Computed values

Crystal & Symmetry & Method & Result & observed \\
\hline
cadmium silicon phosphide & I-42d, No. 122 & revPBE+D3 & formation energy from the elements -0.17 eV per atom & formation enthalpy -108.8 kJ/mol \\
silver cadmium gallium sulfide AgCd2GaS4 & Pmn2_1, No. 31 & BLYP & a 8.406 Å; cell length b 7.138 Å; cell length c 6.823 Å & a = 8.139, b = 6.939, c = 6.601 Å (on the paper's own axes) \\